{"formula": "La3YSc4O12", "sg": "Pm", "case": "electrons", "xc": "HSE06 + spin-orbit coupling", "peak τ-scaled power factor σS²/τ at 300 K [×10¹⁰ W/(m K² s)]": 6.6, "peak τ-scaled power factor σS²/τ at 600 K [×10¹⁰ W/(m K² s)]": 18, "peak τ-scaled power factor σS²/τ at 900 K [×10¹⁰ W/(m K² s)]": 27}
{"formula": "RbInW2O8", "sg": "P-3m1", "xc": "r2SCAN", "V/N [Å³ per atom]": 18.9, "expt.": "volume 18.70 Å³/atom (diffraction)"}
{"formula": "Ba2GeS3F2", "sg": "Pnma", "xc": "r2SCAN", "strongest infrared line wavenumber [1/cm]": 232, "IR intensity of the most intense mode [km/mol]": 405, "infrared intensity sum [km/mol]": 2294, "maximum polar-mode LO frequency ω_LO [1/cm]": 466}
{"formula": "Ga5P3Te2S", "sg": "Pmm2", "xc": "r2SCAN", "Kurtz–Perry effective second-harmonic generation coefficient d_KP [pm/V]": 54.0, "d_max for E(2ω) ∥ E(ω) [pm/V]": 80.4, "Miller's rule coefficient Δ [pm/V]": 0.100}
{"formula": "In(TeO3)F", "sg": "P21/c", "case": "holes", "xc": "HSE06 + spin-orbit coupling", "Seebeck coefficient S at T = 300 K and doping concentration 1e+18 cm⁻³ [μV K⁻¹]": 662, "Seebeck coefficient S at T = 300 K and doping concentration 1e+19 cm⁻³ [μV K⁻¹]": 464, "Seebeck coefficient S at T = 300 K and doping concentration 1e+20 cm⁻³ [μV K⁻¹]": 268, "Seebeck coefficient S at T = 300 K and doping concentration 1e+21 cm⁻³ [μV K⁻¹]": 100}
{"formula": "trinickel carbide", "sg": "R-3c", "xc": "r2SCAN", "root-mean-square displacement of nickel along the c axis at 298 K [angstrom]": 0.077, "root-mean-square displacement of nickel perpendicular to the c axis at 298 K [angstrom]": 0.075, "root-mean-square displacement of carbon along the c axis at 298 K [angstrom]": 0.071, "root-mean-square displacement of carbon perpendicular to the c axis at 298 K [angstrom]": 0.073}
{"formula": "brownmillerite-type Sr2MnGaO5", "case": "at 600 K", "xc": "r2SCAN+U", "50% quantile of the κ_L-weighted phonon frequency distribution [1/cm]": 61, "90% quantile of the κ_L-weighted phonon frequency distribution [1/cm]": 354}
{"formula": "CaLaCrTiO6", "sg": "Pc", "xc": "r2SCAN+U", "theoretical electronic band gap [eV]": 2.40}